Calculated properties

MgLu2GeO6 (space group No. 146), under biaxial strain of +2.4% in the (0001) plane
functional: TASK
calculated VBM–CBM gap: 5.80 eV

CaNi2Si (space group R-3m)
functional: MS1
D(E) averaged from about 0.2 eV below to about 0.2 eV above EF: 0.550 states/eV per atom
mean magnitude of the group velocity on the Fermi surface: 5.515 10⁵ m/s

TiCuAl3 (space group No. 156)
functional: DFT-HSE06
incompressibility: 98 GPa

NbNi2Ga (space group No. 123)
functional: SCAN
D(E) averaged from about 0.2 eV below to about 0.2 eV above EF: 0.640 states/eV per atom
mean magnitude of the group velocity on the Fermi surface: 4.707 10⁵ m/s

CuGePS (space group No. 160), lattice fixed to that of CuGePSe
functional: DFT-HSE06
remark: doubtful
calculated VBM–CBM gap: 0.27 eV

NbS2 (niobium(IV) sulfide) (space group No. 194)
functional: DFT (LDA)
remark: without LO-TO splitting
highest optical phonon frequency at Γ: 419 1/cm
measured: NbS2 (3-layer polytype, R3m): highest zone-centre phonon = 450 cm⁻¹ (Raman spectroscopy)

Cd3Zn2S4Te (space group No. 160)
functional: vdW-DF-cx
hole eff. mass (directional harmonic avg.): 0.277 m_0

Pb7SnTe8 (space group No. 123)
functional: v2-sregTM
hole eff. mass (directional harmonic avg.): 0.100 m_0

TiSe2 (titanium(IV) selenide) (space group No. 60), under biaxial strain of -1.6% in the (001) plane
functional: DFT-PBEsol
calculated VBM–CBM gap: 0.00 eV
measured: unstrained TiSe2 (1T, normal state (1x1x1), P-3m1): band gap = 0.08 eV (300 K, ARPES)

Mg4SiGe3N8 (space group P1)
functional: DFT-PBEsol
CBM effective mass: 0.27 m_0

La2Pt2Al (space group No. 71), lattice fixed to that of La2Ni2Al
functional: DFT-HSE06
D(E) averaged from about 0.2 eV below to about 0.2 eV above EF: 0.454 states/eV per atom

Mn2CoAl (space group No. 216), -1% uniaxial deformation along [001]
functional: DFT-HSE06
largest local spin magnetic moment μ_spin: 3.750 Bohr magnetons
ΔE vs. the undeformed cell: 0.525 meV atom⁻¹
uniaxial stress σ (positive in tension): -1.250 GPa